DFT results

Compound & Space group & Case & Functional & Remark & Result & observed \\
\hline
ZrSr$_{4}$O$_{6}$ & R-3c & temperature: 300, mass of: Zr, mass: 178.5 & Boltzmann equation in the hybrid HSE06, with Zr's mass set to 178.5 & - & relative coherence contribution to the lattice thermal conductivity at 300 K (BTE, HSE06, mass of one element modified) 19.04 %; four-phonon scattering fraction for heat-carrying phonons at 300 K (BTE, HSE06, one element's mass changed) 10.6 %; phonon mean free path at 50% cumulative lattice thermal conductivity at 300 K (BTE, HSE06, one element's mass changed) 15.1 nm; κ$_{lat}$(300 K) along the a axis from the BTE with HSE06 force constants and mass substitution on one element 2.11 W m-1 K-1; κ$_{ph}$,b (300 K, HSE06 BTE, modified mass for one atomic species) 2.11 W m-1 K-1; κ$_{ph}$ parallel to c at 300 K from the Peierls–Boltzmann equation at the HSE06 level, with one element assigned a different mass 3.23 W m-1 K-1 & - \\
GaKTe$_{2}$ & I4/mcm & - & r2SCAN meta-GGA & - & formation energy -0.85 eV/atom & - \\
Mo$_{2}$GdBaN$_{5}$ & P4/mmm & - & r2SCAN meta-GGA & the magnetic order is undecided & magnetization M 0.72 μ_B/atom & - \\
barium tetrathiophosphate (Ba$_{3}$P$_{2}$S$_{8}$) & P-3m1 & - & Meep, on r2SCAN with the gap of HSE06 & - & extinction ratio of the wire-grid polariser at a wavelength of 193 nm 39.8 dB; wire-grid transmittance T at λ = 193 nm 19 % & - \\
Ir$_{3}$ThB$_{2}$ & P6/mmm & - & r2SCAN meta-GGA & - & formation energy -0.75 eV/atom & - \\
Mg$_{2}$OSe & Pmmn & - & HSE06 hybrid DFT & - & formation energy -2.04 eV/atom & - \\
Mn$_{2}$Ag$_{3}$Ba$_{4}$O$_{4}$S$_{4}$ & Ibam & - & r2SCAN meta-GGA & - & formation energy -1.83 eV/atom & - \\
Ca2ZnSi & Amm2 & - & r2SCAN meta-GGA & - & formation energy -0.44 eV/atom & - \\
Ni$_{2}$FeB & Pnma & - & r2SCAN meta-GGA & - & intermediate-to-maximum principal plasma frequency ratio 0.95; flat-surface absorptance averaged over the solar spectrum 37 %; visible light transmittance of a film 10 nm thick 20 %; LSPR quality factor −ε′/ε″ (λ = 633 nm) 0.13; R(633 nm) 60 %; reflectance difference between polarizations at 633 nm 3 points & - \\
Ta$_{3}$O$_{7}$F & Cmm2 & - & r2SCAN meta-GGA & - & magnetization M 0.00 μ_B/atom & - \\
ZnSc$_{2}$Ge$_{2}$ & P4/mbm & - & Meep, on r2SCAN & - & extinction ratio of the wire-grid polariser at a wavelength of 365 nm 31.9 dB; wire-grid transmittance T at λ = 365 nm 65 % & - \\
SnHfS$_{3}$ & Pnma & - & a thermal average over PBEsol's bands (fitted to HSE06's) & - & HSE06 hole conductivity mass m*$_{cond}$ 0.673 m_0 & - \\
Mg2SnGeAs4 & I-4 & - & strained cells' stresses (r2SCAN) & - & longitudinal elastic constant supplied to AMSET 92 GPa & - \\
Ti$_{4}$AlN$_{3}$ MAX phase & - & - & first-order quasi-harmonic phonons in HSE06 (with r2SCAN's k-mesh correction) & - & HSE06 volume at 300 K including vibrational effects 11.18 Å3/atom; proportion of the positive thermal expansion contribution cancelled by negative-Grüneisen phonons at 300 K in HSE06 0.00 % & volume = 11.33 Å³/atom (diffraction) \\
PbFCl-type barium bromide fluoride & - & - & HSE06 hybrid DFT & - & theoretical VBM–CBM gap 6.09 eV & band gap = 8.3 eV (excitation spectrum threshold) \\
Ni$_{5}$O$_{6}$ & C2/m & - & r2SCAN+U & - & modulus of elasticity in shear 90 GPa; E-modulus 228 GPa & - \\